First-principles data

Task: estimate the DFT-PBE result for KLuTi2O6 in Amm2.
Answer: me* 1.89 m0

Q: What does EAM (force field) give for Pt3Pd2Ni2 in R3m, no. 160?
A: The cell volume per atom is 14.0 Å3/atom.

Task: estimate the DFT-PBEsol result for chalcopyrite ZnGeAs2 in I-42d (-1% biaxial strain in the (110) plane).
Answer: energy relative to the unstrained structure 2.125 meV per atom and mean in-plane stress σ∥ (positive = tensile) -1.476 GPa

Q: What does PBE+D3(BJ) give for HfVS4 in P-3m1, no. 164 ((0001) biaxial strain, ε = +2%) (remark: doubtful)?
A: The energy relative to the unstrained structure is 7.516 meV per atom.

Q: What does HSE06@PBE give for monoclinic aluminium niobate (+2.4% uniaxial strain parallel to [100])?
A: The calculated band gap is 5.61 eV.

Task: estimate the SevenNet-0 (machine-learned potential) result for BaSr2Nb3O9 in P-3m1, no. 164 (remark: without LO-TO splitting).
Answer: top zone-centre optical mode 653 cm-1

Q: What does DFT (LDA) give for ordered Cd0.75Zn0.25S in P3m1, no. 156 ((0001) biaxial strain, ε = +2.4%)?
A: The cell volume per atom is 23.0 Å3/atom.

Q: What does DFT-PBEsol give for Ca3O2Se in I4/mmm?
A: The cell volume per atom is 18.2 Å3/atom.

Q: What does r²SCAN+rVV10 give for ZnPbS2 in P4/nmm, no. 129 (under 2 GPa pressure)?
A: The calculated band gap is 0.00 eV.

Q: What does DFT-PBEsol give for ScGaO3 in P63/mmc, no. 194 (+1% uniaxial strain parallel to [0001])?
A: The a-axis lattice constant is 3.279 Å, the c-axis length is 11.85 Å, the ρ is 4.895 g/cm³, the nearest-neighbor distance averaged over all atoms is 1.972 Å, the shortest Sc–neighbor distance in the first coordination shell is 2.138 Å and the longest Sc–neighbour distance in the first coordination sphere is 2.138 Å.

Q: What does PBEsol+D3(BJ) give for zinc blende cadmium sulphide (+3% uniaxial strain parallel to [001])?
A: The energy relative to the unstrained structure is 1.864 meV per atom and the tension-positive uniaxial stress is 0.881 GPa.

Q: What does DFT-PBEsol give for stannic oxide in C2/c, no. 15?
A: The cell volume per atom is 16.0 Å3/atom.
In the lab, SnO2 (P42/mnm) shows a volume of 11.92 Å³/atom (diffraction).

Q: What does DFT (LDA) give for Ga3AlN4 in Cm (+1% biaxial strain in the (100) plane)?
A: The me* is 0.21 m0.

Q: What does DFT (r2SCAN) give for W2MoO9 in P-3m1, no. 164 (+3% uniaxial strain parallel to [0001])?
A: The average transverse strain is -1.085 %.

Task: estimate the DFT (r2SCAN) result for ordered Ge0.5Si0.5C in P-6m2, no. 187 (remark: doubtful: it includes the strain energy of another functional's geometry).
Answer: formation enthalpy 0.53 eV/atom

Task: estimate the DFT (LDA) result for rhombohedral BTO (+3% (0001) biaxial strain, out-of-plane dimension fixed).
Answer: mean electronic dielectric constant ε∞ 5.220, orientationally averaged refractive index in the long-wavelength limit 2.285 and birefringence Δn (ne − no) -0.207
In the lab, unstrained BaTiO3 (phase not stated) shows a refractive index of 2.4 (single crystal, at 589 nm, described as isotropic). In the lab, unstrained BaTiO3 (tetragonal perovskite, P4mm) shows an electronic permittivity of 5.3 (single crystal, ellipsometry). In the lab, unstrained BaTiO3 (tetragonal, P4mm) shows a size of the birefringence of 0.073 (single crystal, 293 K, average of four crystals, optically negative).

Q: What does DFT (r2SCAN) give for CSi7 in R3, no. 146?
A: The density of electronic states g(E) within roughly 0.2 eV on either side of the Fermi level is 0.112 states/eV per atom.

Task: estimate the rigid-ion Morse (force field) result for Ruddlesden-Popper barium orthostannate (+3% (110) biaxial strain, out-of-plane dimension fixed).
Answer: energy relative to the unstrained structure 20.21 meV per atom and mean in-plane stress σ∥ (positive = tensile) 6.026 GPa

Task: estimate the DFT (r2SCAN) result for ZrTa4C5 in R-3m, no. 166 (+0.8% uniaxial strain parallel to [0001]).
Answer: a-axis lattice constant 3.183 Å, c-axis length 39.42 Å, ρ 12.61 g/cm³, nearest-neighbor distance averaged over all atoms 2.246 Å, shortest Ta–neighbor distance in the first coordination shell 2.231 Å and longest Ta–neighbour distance in the first coordination sphere 2.251 Å

Q: What does DFT-PBEsol give for Mn3Cu3ZnAl5 in P4mm, no. 99 (+0.8% uniaxial strain parallel to [100])?
A: The magnetization M is 0.53 Bohr magnetons per atom.

Task: estimate the SevenNet-0 (machine-learned potential) result for titanium orthosilicate in Fmmm, no. 69.
Answer: lowest zone-center optical phonon frequency (negative if imaginary) -82.37 cm-1

Q: What does r²SCAN+D3(BJ) give for ordered WS1.2Se0.8 in Cm, no. 8 (-2.4% (001) biaxial strain, out-of-plane dimension fixed)?
A: The nearest-neighbor distance averaged over all atoms is 2.424 Å, the shortest W–neighbor distance in the first coordination shell is 2.390 Å and the longest W–neighbour distance in the first coordination sphere is 2.531 Å.

Q: What does DFT (LDA) give for InGa2N3 in Cm, no. 8 ((001) biaxial strain, ε = -3%)?
A: The calculated Eg (direct) is 0.807 eV.

Task: estimate the DFT-PBEsol result for ZrPdSi2 in Pmn21, no. 31 (+1% uniaxial strain parallel to [001]).
Answer: cell volume per atom 15.5 Å3/atom

Q: What does DFT (LDA) give for MgZn2S3 in Imm2, no. 44?
A: The ρ is 3.525 g/cm³, the nearest-neighbor distance averaged over all atoms is 2.317 Å, the a-axis lattice constant is 3.811 Å, the lattice parameter b is 11.47 Å, the c-axis length is 5.417 Å and the average nearest-neighbor distance at the 4-coordinate S site is 2.341 Å.

Task: estimate the DFT (r2SCAN) result for TiMoN2 in Cc (+0.75% biaxial strain in the (100) plane).
Answer: calculated band gap 0.00 eV

Q: What does PET-MAD-S 1.6 (machine-learned potential) give for zinc sulphide in R3m, no. 160 (under 12 GPa pressure)?
A: The cell volume per atom is 17.3 Å3/atom.
In experiments on ZnS (15-layer polytype, R3m) at ambient pressure, the volume is 19.85 Å³/atom (diffraction).

Task: estimate the DFT-PBE result for ScPb2TaO6 in C2/m (remark: doubtful: it includes the strain energy of another functional's geometry).
Answer: formation enthalpy -2.37 eV/atom

Q: What does DFT-PBEsol give for Er in Fm-3m (remark: not the ground state)?
A: The density of electronic states g(E) within roughly 0.2 eV on either side of the Fermi level is 8.800 states/eV per atom, the Fermi velocity averaged over the Fermi surface is 0.599 10⁵ m/s, the spin polarization around the Fermi energy is -87.06 %, the Hill shear modulus is 11.74 GPa, the VRH Young's modulus is 30.22 GPa and the elastic tensor component C11 is 28.67 GPa.
Experimentally, Er (P63/mmc) has a shear modulus of 29.6 GPa (low reliability). Experimentally, Er (hexagonal, P63/mmc) has a Young's modulus of 73.2 GPa (298 K).

Task: estimate the DFT (LDA) result for ScB2Sb3 in P-6m2, no. 187.
Answer: density of electronic states g(E) within roughly 0.4 eV on either side of the Fermi level 0.498 states/eV per atom

Q: What does DFT-PBE give for B2 AuZn in Pm-3m?
A: The density of electronic states g(E) within roughly 0.2 eV on either side of the Fermi level is 0.240 states/eV per atom, the Hill shear modulus is 20.36 GPa, the VRH Young's modulus is 57.79 GPa, the elastic tensor component C11 is 125.7 GPa, the elastic tensor component C12 is 115.8 GPa and the elastic tensor component C44 is 46.88 GPa.
When it is measured, the C11 is 147.4 GPa (single crystal, experiment), the C12 is 133.9 GPa (single crystal, experiment) and the C44 is 54.52 GPa (single crystal, ultrasonic pulse echo).

Q: What does DFT-PBEsol give for SrCaTi2O6 in P4mm (+2.4% biaxial strain in the (001) plane)?
A: The calculated Eg (direct) is 2.199 eV.